First-principles data

When rocksalt titanium nitride (Fm-3m, no. 225) is calculated with r²SCAN+SOC, the calculated bandgap energy is 0.00 eV. Experimentally, it has a band gap of 0 eV (rock-salt (B1), a metal, no gap).
When CaGa2 (Imma, no. 74) is calculated with PET-OMat-S (machine-learned potential), the average volume per atom is 21.6 Å3/atom.
When ordered Ge0.25Si0.75 (R3m, no. 160) ((0001) biaxial strain, ε = -1.2%) is calculated with PBEsol (remark: without LO-TO splitting), the highest-frequency Γ mode without LO–TO splitting is 503 cm⁻¹. Measurements on Ge0.25Si0.75 (diamond-type random alloy, Fd-3m) find a highest zone-centre phonon of 502 cm⁻¹ (film, 300 K, Raman scattering).
We ran MACE-MPA-0 (machine-learned potential) on an atomically thin sheet of ordered Hf0.5Zr0.5S2 (uniaxial Δa/a0 = +2.4% at fixed transverse dimensions, with a the shortest lattice vector) and found that its strain energy per atom is 4.995 meV atom⁻¹ and its uniaxial stress (tension positive) is 1.653 N/m.
We ran PBEsol on Cd2Zn2SSe3 (Pm) and found that its ΔEf is -0.62 eV atom⁻¹.
We ran PBEsol on Co4B3 (C2/c, no. 15) (ε_[100] = -0.5%, uniaxial) and found that its average volume per atom is 8.0 Å3/atom.
When Ru3Sb (Pmmn) is calculated with PBEsol, the calculated bandgap energy is 0.00 eV.
When hexagonal close-packed magnesium is calculated with CHGNet 0.3.0 (machine-learned potential) (remark: without LO-TO splitting), the highest-frequency Γ mode without LO–TO splitting is 166 cm⁻¹. As measured, it has a highest zone-centre phonon of 7.23 THz (hcp, 290 K, Γ3+ mode, from force-constant fit to measured phonon data).
We ran PBEsol on AuAg2Cu2In7 (P2) (at 6 GPa) and found that its DOS within ~0.4 eV of EF is 0.342 states/eV per atom.
When paraelectric lithium niobate is calculated with PBEsol, the average volume per atom is 10.6 Å3/atom. In the lab, it shows a volume of 10.29 Å³/atom (diffraction).
When YGaO3 (R32, no. 155) (ordered R32 structure with 57% unlike-atom pairs) is calculated with PBEsol, the ΔEf is -2.65 eV atom⁻¹.
When alpha-GeTe (R3m) (+0.8% biaxial strain in the (11-20) plane) is calculated with PBEsol, the strain energy per atom is 0.910 meV atom⁻¹ and the average in-plane normal stress (+ tensile, − compressive) is 0.748 GPa.
When Mn3Ag2Cu5 (P4/mmm) (+1.6% biaxial strain in the (001) plane, other dimensions held) is calculated with LDA, the magnetic moment is 1.07 μB/atom.
We ran LDA on ordered GaAs0.5Sb0.5 (P3m1, no. 156) (remark: without LO-TO splitting) and found that its highest-frequency Γ mode without LO–TO splitting is 257 cm⁻¹.
When B2 CoTi (Pm-3m, no. 221) is calculated with PBEsol, the DOS within ~0.2 eV of EF is 1.117 states/eV per atom, the average Fermi velocity is 3.272 10⁵ m/s, the spin polarization around the Fermi energy is 10.80 %, the GH is 53.54 GPa, the Hill Young's modulus EH is 146.1 GPa and the second-order elastic constant C11 is 233.2 GPa. As measured, it has a shear modulus of 54 GPa, a Young's modulus of 143 GPa and a C11 of 203 GPa (rectangular parallelepiped resonance).
We ran GFN1-xTB (tight binding) on bcc niobium (16 GPa) and found that its average volume per atom is 17.1 Å3/atom. Measurements on Nb (Im-3m) at ambient pressure find a volume of 18.56 Å³/atom (diffraction).
We ran PBEsol on TaV3O8 (Cmmm, no. 65) (+1.6% biaxial strain in (100), no Poisson relaxation) and found that its highest spin moment of any atom is 1.347 μB, its strain energy per atom is 9.510 meV atom⁻¹ and its average in-plane normal stress (+ tensile, − compressive) is 9.298 GPa.
We ran HSE06@PBE on Zr3Ge3N8 (Imm2, no. 44) (ε_[001] = -1%, uniaxial) and found that its calculated bandgap energy is 1.71 eV.
We ran PBE0@PBE on GeSi2O6 (C222) (+3% uniaxial strain along [010], other dimensions held) and found that its calculated bandgap energy is 7.10 eV.
When ordered WGe0.2Si1.8 (Imm2, no. 44) (uniaxial strain ∥ [010]: -3.6%, transverse dimensions constant) is calculated with PBEsol (remark: doubtful), the strain energy per atom is 25.07 meV atom⁻¹.
We ran WC on an atomically thin sheet of MoReSe4 and found that its work function Φ is 4.29 eV.
We ran rigid-ion Morse (force field) on ordered TiSn0.5Si0.5O4 (Pmmm, no. 47) (remark: without LO-TO splitting) and found that its highest-frequency Γ mode without LO–TO splitting is 943 cm⁻¹.
When InBN2 (P3m1, no. 156) is calculated with GW (G₀W₀@PBE), the calculated bandgap energy is 1.57 eV.
We ran PBE on InGaP2 (P3m1) and found that its GH is 37.80 GPa, its Hill Young's modulus EH is 94.63 GPa, its second-order elastic constant C11 is 114.3 GPa, its second-order elastic constant C12 is 38.96 GPa and its second-order elastic constant C13 is 29.91 GPa.
We ran HSE06@PBE on calcium stannate (Pm-3m, no. 221) (at the lattice parameters of PbSnO3) and found that its calculated bandgap energy is 3.00 eV. In experiments on unstrained CaSnO3 (Pnma), the band gap is 4.6 eV (powder, diffuse reflectance).
We ran HSE06@PBE on gamma-Si3N4 (Fd-3m) (+0.8% biaxial strain in the (110) plane) and found that its calculated bandgap energy is 4.57 eV. Measurements on unstrained Si3N4 (Fd-3m) find a band gap of 4.85 eV (powder, soft X-ray emission and absorption).
We ran SCAN on ordered Ta0.25Nb0.75N (Pmm2, no. 25) (ε_[010] = +3%, uniaxial) (remark: doubtful) and found that its me* is 0.28 mₑ.
When antifluorite potassium sulfide is calculated with PBE, the calculated bandgap energy is 2.32 eV.
When Sc2ZnSiO6 (P2_1/c, no. 14) (strained +2.25% in shear between [100] and [010]) is calculated with SevenNet-0+D3(BJ) (machine-learned potential), the strain energy per atom is 1.198 meV atom⁻¹ and the σ_shear is 1.739 GPa.
We ran LDA on dwornikite (H2NiSO5) (ε_[001] = +2%, uniaxial) and found that its magnetic moment is 0.22 μB/atom.
We ran PBE on Pt5Ni3 (Cmm2, no. 35) ((100) biaxial strain, ε = +2%) and found that its a-axis lattice constant is 5.368 angstrom, its b lattice parameter is 7.773 angstrom, its unit-cell edge length c is 5.534 angstrom, its density is 16.56 g/cc, its average nearest-neighbor distance is 2.662 angstrom and its distance from nickel to the closest atom in its first coordination shell is 2.622 angstrom.
We ran PBEsol on MnOsCoNi5 (Pmm2, no. 25) and found that its average volume per atom is 11.1 Å3/atom.